DFT results

* iron(II) bromide (P-3m1, no. 164): r2SCAN spin contribution to the Fe magnetic moment 3.55 μ_B; vs expt.: ordered moment = 3.9 μB (for Fe)
* YCo3B2 (P6/mmm, no. 191): revTPSS v_L 7.41 km s⁻¹, shear-wave speed 4.30 km s⁻¹, Debye temp. 645 K; vs expt.: Debye temperature = 573 K (calorimetric, specific heat)
* beta-potassium chromate: BEEF-vdW lattice parameter along the a axis 7.824 angstrom, lattice parameter b 6.095 angstrom, c 10.668 angstrom; vs expt.: a = 7.663, b = 5.922, c = 10.388 Å (diffraction, on the paper's own axes)
* thorium oxytelluride (P4/nmm, no. 129): PBE ΔE_f -2.6 eV/atom
* PrPt2 (Fd-3m): BEEF-vdW ΔE_f -1.0 eV/atom
* potassium magnesium carbonate (R-3m, no. 166): r2SCAN0, Reuss's bound, as under hydrostatic pressure bulk modulus 57 GPa; vs expt.: bulk modulus = 57 GPa (single crystal, synchrotron single-crystal XRD in a diamond-anvil cell)
* C15b ZrNi5: revPBE+D3 mean atomic volume 12 Å³ per atom
* fluorite ceria: B3LYP calculated smallest valence-to-conduction band separation at the same k-point 3.85 eV; vs expt.: smallest direct gap = 3.37 eV (fluorite, powder, diffuse reflectance)
* half-Heusler TiNiSb: PBE mean atomic volume 18 Å³ per atom; vs expt.: volume = 16.87 Å³/atom (diffraction)
* BaSnS2 (P2_1/c, no. 14), using the r2SCAN-rVV10 relaxed structure: PBE0 calculated smallest valence-to-conduction band separation at the same k-point 3.20 eV; vs expt.: band gap = 2.4 eV (monoclinic)
* thiospinel CuV2S4: BLYP lattice parameter along the a axis 10.048 angstrom; vs expt.: a = 9.82 Å (cubic normal spinel, 150 K, synchrotron powder XRD Rietveld)
* Hf3Ge2 (P4/mbm): rVV10 ΔE_f -0.6 eV/atom